Within MS-B86bl, β-PdCu (16 GPa) is found to have a volume of 12.2 Å³ per atom. In experiments on PdCu (Pm-3m) at ambient pressure, the volume is 13.34 Å³/atom (diffraction).
γ-FeSi2 (biaxially strained by +1% in the (111) plane) was studied in HSE06, where its volume equals 12.6 Å³ per atom. As measured, unstrained FeSi2 (P4/mmm) has a volume of 12.47 Å³/atom (diffraction).